formula & space group & system & functional & remark & result & expt. \\
\hline
YSc2AlN4 & R3m & (11-20) surface, 4.8 Å film & PBE & - & electron affinity χ 2.4 eV & - \\
Tl$_{2}$Hf$_{3}$Mg$_{3}$ & No. 38 & neutral Mg-on-Tl antisite defect (site 1 of 2), 32-atom cell, from the pure elements & PBE & doubtful: it includes the strain energy of another functional's geometry & E$_{form}$ 0.2 eV & - \\
Ag$_{4}$KCsCl$_{4}$IBr & No. 6 & - & PBEsol & - & enthalpy of formation -0.9 eV per atom & - \\
ZnCdSSe & No. 26 & neutral Se-on-S antisite defect, 32-atom cell, from the pure elements & PBEsol & - & E$_{form}$ 0.2 eV & - \\
Fe$_{2}$SrO$_{3}$ & No. 65 & (100) surface, 3.8 Å film & revPBE & - & net magnetization 1.3 μ_B/atom & - \\
PdKCsBr$_{4}$ & No. 47 & neutral Br vacancy defect, 28-atom cell, from the pure elements & PBE & - & E$_{form}$ 2.0 eV & - \\
ordered Si$_{0.5}$Ge$_{0.5}$ & No. 160 & (11-20) surface, 9.9 Å film, hydrogen-capped & PBE & - & electron affinity χ 3.6 eV & - \\
ordered Sn$_{0.5}$Si$_{0.5}$O$_{2}$ & No. 20 & - & MACE-MPA-0 (machine-learned potential) & - & bulk modulus 19 GPa & - \\
ordered InTe$_{0.5}$Se$_{0.5}$ & No. 160 & 2D sheet, 2 layers & PW91 & doubtful & electron affinity χ 4.3 eV & - \\
Cu$_{5}$Ca & No. 191 & - & PBEsol & - & density of states N(E) averaged over approximately E$_{F}$ ± 0.4 eV 0.398 states/eV per atom & - \\
chalcopyrite CuInS2 & I-42d & - & PET-OMat-S+D3(BJ) (machine-learned potential) & - & cell volume per atom 21 Å³ per atom & volume = 21.20 Å³/atom (diffraction) \\
WTaS$_{2}$Se$_{2}$ & No. 156 & Sb dopant on a Se site (next to 3 W), 1 in 8 & LDA & - & density of states N(E) averaged over approximately E$_{F}$ ± 0.4 eV 0.582 states/eV per atom & - \\